Ga5Al3P4As4 (Cm) / GFN1-xTB (tight binding) / Debye temperature from elastic constants 335.5 K
ScN (F-43m, No. 216), lattice fixed to that of InN / HSE06 / theoretical electronic band gap 3.55 eV [observed: unstrained ScN (Fm-3m): band gap 0.9 eV]
TaNbVN3 (P3m1), +1.5% uniaxial strain along [0001] / revPBE (remark: doubtful) / density of states within about 0.2 eV of the Fermi energy 0.102 states/eV per atom
NiAs-type NiS / PBEsol / density of states within about 0.2 eV of the Fermi energy 0.645 states/eV per atom / Fermi velocity averaged over the Fermi surface 3.448 10⁵ m/s
NbVO4 (Cmmm, No. 65) / PBEsol / V/N 10.8 Å^3/atom
wurtzite AlN (P63mc), +1.2% biaxial strain in the (0001) plane / HSE06@PBE / theoretical electronic band gap 5.27 eV [observed: unstrained AlN (hexagonal, P63mc): band gap 5.9 eV (293 K)]
InGaP2 (P3m1, No. 156) / HSE06@PBE / theoretical electronic band gap 1.45 eV [observed: InGaP2 (phase not stated): band gap 1.83 eV (p-type)]
TaW3S2Se6 (Pm, No. 6), uniaxial strain ∥ [001]: +1.5% / PBE+D3(BJ) / density of states within about 0.4 eV of the Fermi energy 0.255 states/eV per atom / E_strain 0.764 meV/atom / stress along the uniaxial loading direction (positive for tension) 0.965 GPa
Hf2Ti3N5 (R-3m, No. 166), -1% (0001) biaxial strain / PBE / a-axis lattice constant 3.078 Å / cell length c 37.88 Å / mass per unit volume 9.148 g/cm3 / mean NN distance 2.166 Å / shortest N–neighbor distance in the first coordination shell 2.132 Å / first-shell N bond distance (max.) 2.218 Å
YSc3AlInN6 (Pmm2), -1.6% uniaxial strain along [100] / MACE-MPA-0 (machine-learned potential) / V/N 11.7 Å^3/atom
Zr2HfS6 (P-3m1, No. 164) / SevenNet-0 (machine-learned potential) / V/N 20.4 Å^3/atom
Li4Na2HgPb (P4/mmm, No. 123), +0.8% (001) biaxial strain / PBEsol / density of states within about 0.2 eV of the Fermi energy 0.419 states/eV per atom / E_strain 0.219 meV/atom / half-trace of the in-plane stress tensor (compression negative) 0.324 GPa
infinite-layer CaCuO2 / PBE (remark: without LO-TO splitting) / highest optical phonon frequency at Γ 577 cm^-1 [observed: CaCuO2 (infinite-layer, P4/mmm): highest zone-centre phonon 573 cm⁻¹ (film, 300 K, infrared reflectivity)]
CaPbTi2O6 (Pmm2, No. 25) / PBE / theoretical E_g^dir 2.917 eV
W2Mo2S7Se (Pm), -0.8% biaxial strain in the (001) plane / PBE+D3(BJ) / V/N 17.4 Å^3/atom
GeSi7 (P-43m, No. 215), -2.4% (001) biaxial strain / GFN1-xTB (tight binding) (remark: doubtful: the gap is so narrow that the bands may be crossed or inverted) / theoretical E_g^dir 0.121 eV
GeSiO4 (P21), -0.8% biaxial strain in the (001) plane / revPBE+D3(BJ) / harmonic average of the effective mass of holes over crystal directions 2.721 m₀
TaWSSe3 (P3m1, No. 156) / r2SCAN+rVV10 / density of states within about 0.2 eV of the Fermi energy 0.408 states/eV per atom
Pb3C2Ge (P63mc, No. 186) / rev-vdW-DF2 (remark: doubtful: the average over energy may be far from the value at the Fermi level itself, and can even change the other way) / density of states within about 0.4 eV of the Fermi energy 0.303 states/eV per atom
TiMoN2 (P3m1) / LDA (remark: doubtful: it includes the strain energy of another functional's geometry) / E_f -1.34 eV/atom
Ce3ZrO8 (P4/mmm, No. 123) / r2SCAN (remark: doubtful) / harmonic average of the effective mass of holes over crystal directions 1.434 m₀
LiMn3O2F6 (P21/c, No. 14) / PBE+U / V/N 11.4 Å^3/atom
Ge2NBr, atomically thin sheet, lattice fixed to that of Ge2NI / SevenNet-l3i5 (machine-learned potential) (remark: without LO-TO splitting) / highest optical phonon frequency at Γ 512 cm^-1
VSn2 (Fddd, No. 70), uniaxial strain ∥ [010]: -0.8% / PBEsol / a-axis lattice constant 5.458 Å / unit-cell parameter b 9.279 Å / cell length c 18.55 Å / mass per unit volume 8.156 g/cm3 / mean NN distance 2.746 Å / shortest Sn–neighbor distance in the first coordination shell 2.759 Å [observed: VSn2 (Fddd): a = 5.485, b = 9.488, c = 18.667 Å (diffraction, on the paper's own axes)]